Experimentally, V3Si (Pm-3n) has a volume of 13.24 Å³/atom (diffraction).
Task: estimate the r²SCAN result for V3Si (I-42m).
Answer: atomic volume 13 Å³ per atom

Q: What does r²SCAN give for Co3 Ga4 (R-3m)?
A: The atomic volume is 13 Å³ per atom.

Task: estimate the r²SCAN result for Au1 Sc2 Y1 (Cmcm).
Answer: atomic volume 25 Å³ per atom

Q: What does r²SCAN give for ZrPd9Al2 (P4/mmm)?
A: The atomic volume is 15 Å³ per atom.

Q: What does r²SCAN give for C1 Cr2 Si1 Y1 (Cmcm)?
A: The atomic volume is 15 Å³ per atom.

Q: What does r2SCAN+rVV10 give for Ag1 Bi1 Np1 S4 (Imma)?
A: The atomic volume is 26 Å³ per atom.

Task: estimate the r²SCAN result for Ba4 In1 Rh1 (C2/c).
Answer: atomic volume 40 Å³ per atom

Q: What does r²SCAN give for SrAlSn2 (P21/m)?
A: The atomic volume is 29 Å³ per atom.

Q: What does r2SCAN+rVV10 give for Nb2 S4 Se2 Ti1 (R3m)?
A: The atomic volume is 21 Å³ per atom.

Task: estimate the r2SCAN+U result for Cu2O(SeO3) (P21/c).
Answer: atomic volume 13 Å³ per atom

Q: What does r²SCAN give for Li1 Mg2 S4 Sc1 (P2/m)?
A: The atomic volume is 18 Å³ per atom.

Q: What does r²SCAN give for Al3 La1 Ru1 (P6_3/mmc)?
A: The atomic volume is 20 Å³ per atom.

Q: What does r²SCAN give for Sc4IrBi2 (I4/mcm)?
A: The atomic volume is 24 Å³ per atom.

When Er2SiO5 (P21/c) is measured, the volume is 12.28 Å³/atom (diffraction).
Task: estimate the r²SCAN result for B-type erbium monosilicate.
Answer: atomic volume 13 Å³ per atom

Task: estimate the r²SCAN result for B1 Ca1 Mg1 Ni3 (P6/mmm).
Answer: atomic volume 14 Å³ per atom

Experimentally, Ga(IO3)3 (P63) has a volume of 14.56 Å³/atom (290 K, diffraction).
Task: estimate the r²SCAN result for gallium iodate (P6_3).
Answer: atomic volume 15 Å³ per atom